Calculated properties

r²SCAN predicts that tetragonal Al₄InLi₃Te₈ [#81] has an atomic volume of 32.5 A^3/atom.
r2SCAN+rVV10 predicts that Ba2Mn2AuP3 [P3m1] has an atomic volume of 23.8 A^3/atom.
GGA-PBEsol gives hexagonal AlLiSi [#186] an atomic volume of 16.6 A^3/atom. As measured, AlLiSi (F-43m) has a volume of 17.38 Å³/atom (diffraction).
r2SCAN+rVV10 predicts that cubic PdSi₃P₄ [#215] has an atomic volume of 18.2 A^3/atom.
r²SCAN predicts that tetragonal MoZnSr₂O₆ has an atomic volume of 12.4 A^3/atom. When it is measured, the volume is 12.46 Å³/atom (diffraction).
r²SCAN predicts that orthorhombic IrCaSi₂ [#63] has an atomic volume of 18.3 A^3/atom.
r²SCAN gives Ca2La3Ge3 [P63/mcm] an atomic volume of 29.4 A^3/atom.
optB86b-vdW gives ThNI [P4/nmm] an atomic volume of 25.9 A^3/atom.